Calculated properties

Ge2Si3C3Sn2 (P3m1), B substituting for C (site 1 of 3), 1 in 9 by r2SCAN meta-GGA (remark: doubtful: it includes the strain energy of another functional's geometry) -> ΔE_sub -0.47 eV
YCl3 (yttrium chloride) (C2/m, No. 12) by PBE+D3(BJ) -> cell length a 6.824 Å, b 11.77 Å, cell length c 6.306 Å, D_calc 2.746 g/cm^3, average nearest-neighbour interatomic distance 2.636 Å, conventional-cell β 111.1 degrees [measured: a = 6.92, b = 11.94, c = 6.44 Å (diffraction, on the paper's own axes), density = 2.61 g/cm³ (monoclinic, 298 K, X-ray density)]
WMoO6 (P4mm, No. 99), Ta_Mo center, substitution level 1/4 by DFT (PBE) -> cell length a 5.368 Å, cell length c 4.032 Å, mean distance between the dopant and its 5 nearest neighbours 1.942 Å, ΔV_atom/V_atom 0.539 %
hcp Cu (P63/mmc), under -1.2% of biaxial strain in the (0001) plane by LDA (VWN) (remark: doubtful) -> DOS near EF (about ±0.4 eV) 0.314 states/eV per atom
AuPS4(100) (I-4, No. 82), d_slab = 6.6 Å by DFT (PBEsol) -> ionization potential (IP) 5.94 eV
FeCoC2O6 (R-3, No. 148), Ga_Co center, substitution level 1/4 by DFT-LDA (remark: doubtful) -> DOS near EF (about ±0.4 eV) 0.630 states/eV per atom, DOS spin polarization near EF -93.44 %
hcp Ni (P63/mmc), (0001) surface, 6.1 Å film by DFT (PBE) -> surface energy γ 1.86 J m⁻² [measured: Ni (Fm-3m): mean surface energy = 2.28 J/m² (solid-vapor surface)]
Zn5S4Se(010) (Cm, No. 8), d_slab = 5.7 Å by DFT (PBE) -> E_vac − E_CBM 3.58 eV
CuCrS2 (copper chromium disulfide) (R3m, No. 160), (11-20) surface, d_slab = 3.5 Å by DFT (PBEsol) -> average nearest-neighbour interatomic distance 2.218 Å, distance between the top and bottom atomic planes of the slab 2.148 Å, smallest interatomic separation 2.205 Å
K2PtBr4 (potassium tetrabromoplatinate(II)) (P4/mmm, No. 123), Se_Br center, +2.4% biaxial strain in the (001) plane (indexed on the ordered cell), 12.5% Se doping by DFT (PBE) -> cell length a 7.679 Å, cell length c 4.349 Å, mean distance between the dopant and the closest atom 2.364 Å, ΔV_atom/V_atom -1.182 %
P2Se3 (diphosphorus triselenide) (P21/c, No. 14), nanosheet, 1L nanosheet by r²SCAN+D3(BJ) -> computed band gap 2.10 eV
Ag4GeCS6(010) (Cm, No. 8), d_slab = 17.7 Å by r2SCAN meta-GGA (remark: doubtful: it includes the strain energy of another functional's geometry) -> surface energy γ 0.11 J m⁻²
B2NP (R3m, No. 160) by DFT-LDA -> cell length a 2.876 Å, cell length c 14.34 Å, D_calc 3.231 g/cm^3, average nearest-neighbour interatomic distance 1.673 Å, smallest interatomic separation 1.564 Å
GeBi2Te4 (R3m), sheet, 1 layer by r2SCAN meta-GGA -> computed Eg^dir 0.783 eV [measured: bulk GeBi2Te4 (R-3m): band gap = 0.2 eV (0 K)]
PbZnSSe (P3m1, No. 156), In_Pb center (4-fold site), substitution level 1/8 by DFT-LDA (remark: doubtful) -> total spin moment per cell 0.000 Bohr magnetons, highest spin magnetic moment among all atomic sites 0.000 Bohr magnetons
HgZnSeTe (R3m), (11-20) surface, 8.6 Å film by revPBE -> E_vac − E_CBM 3.94 eV
Cs4Bi3Cl3 (Cm) by MACE-MPA-0 (machine-learned potential) -> highest zone-center phonon frequency of the computed cell 150.1 1/cm
CuNiS2 (P3m1), Zn substituting for Ni (site 3 of 3), 1 in 9 by DFT (PBEsol) -> cell length a 3.615 Å, cell length c 16.32 Å, mean distance between the dopant and its 3 nearest neighbours 2.348 Å, ΔV_atom/V_atom 1.126 %
WP (tungsten phosphide), slab model of the (100) surface, around 9 angstroms thick, outermost phosphorus swapped out for carbon by DFT (PBE) -> vacuum work function 4.98 eV
Sn2S3Se (Pm, No. 6), nanosheet, 1L nanosheet by DFT-LDA (remark: doubtful) -> E_vac − E_CBM 5.50 eV
GeSi5C5Sn (P3m1, No. 156), Bi_Si center (site 1 of 5), substitution level 1/20 by DFT (PBE) -> DOS near EF (about ±0.4 eV) 0.148 states/eV per atom
Ba4F4BrClI2 (I4mm) by r2SCAN meta-GGA -> V/N 27.6 Å^3/atom
SnSb2Te4 (R-3m, No. 166), nanosheet, 1L nanosheet by DFT-LDA -> E_vac − E_CBM 4.46 eV
SiGe(10-10) (P63mc, No. 186), 13.6 Å thick hydrogen-passivated film by HSE06@PBE -> computed band gap 1.24 eV [measured: Si0.5Ge0.5 (alloy, amorphous): optical gap = 1.43 eV (film, hydrogenated a-Si,Ge:H, about 50 at.% Ge, magnetron sputtered, Tauc plot)]
TiReSi, slab model of the (10-10) surface, thickness ≈ 8 Å, indices referred to the ordered cell, Co substituted for the outermost Re by r²SCAN+SOC (remark: doubtful) -> DOS near EF (about ±0.2 eV) 0.267 states/eV per atom
Si2CO6 (C2, No. 5), Sb_Si center, 25% Sb-doped by DFT (PBEsol) -> cell length a 7.589 Å, b 5.000 Å, cell length c 5.312 Å, mean distance between the dopant and its 4 nearest neighbours 1.995 Å, ΔV_atom/V_atom 8.080 %
Ga6P3As2Sb (P3m1, No. 156), Fe_Ga center (next to 3 As and 1 P), 16.7% Fe-doped by WC (remark: doubtful: the moment doesn't fit the electron count, so bands are partly filled on this k-mesh) -> total spin moment per cell 3.173 Bohr magnetons, highest spin magnetic moment among all atomic sites 2.678 Bohr magnetons
In2TeSe (R3m), sheet, 1 layer by PBE+D3 (remark: doubtful) -> ionization potential (IP) 4.95 eV
zinc blende boron phosphide, V_B⁰ center, 54-atom supercell by r2SCAN meta-GGA (remark: doubtful) -> total spin moment per cell 0.185 Bohr magnetons, highest spin magnetic moment among all atomic sites 0.013 Bohr magnetons
Al2AsSb (Cm, No. 8) by PET-OMat-S (machine-learned potential) -> V/N 26.8 Å^3/atom
τ-Ti3Co20B6, Co_i⁰ center, 29-atom supercell by AM05 -> DOS near EF (about ±0.4 eV) 1.111 states/eV per atom, DOS spin polarization near EF -46.96 %, total spin moment per cell 16.36 Bohr magnetons, highest spin magnetic moment among all atomic sites 1.460 Bohr magnetons
SiO2 (silica) (C2221, No. 20), (110) surface, d_slab = 13.2 Å by r2SCAN meta-GGA -> E_vac − E_CBM 4.23 eV [measured: SiO2 (amorphous): electron affinity = 0.9 eV (298 K)]